Calculated properties

formula, space group, theory, result, observed
mohite (dicopper tin trisulfide), -, HSE06+D3, a 6.576 Å; lattice constant b 11.400 Å; cell length c 6.595 Å; interaxial angle β 109.53 degrees, "a = 6.653, b = 11.537, c = 6.665 Å (single crystal, single-crystal X-ray diffraction, on the paper's own axes)"
half-Heusler HfPdSn, F-43m, AM05, a 6.275 Å, a = 6.299 Å (diffraction)
chromium(III) sulfate, "R-3, no. 148", HSEsol, a 8.113 Å; cell length c 21.885 Å, "a = 8.132, c = 21.943 Å (hexagonal)"
CeRu4P12, "Im-3, no. 204", RPBE, a 8.126 Å, a = 8.038 Å (X-ray diffraction)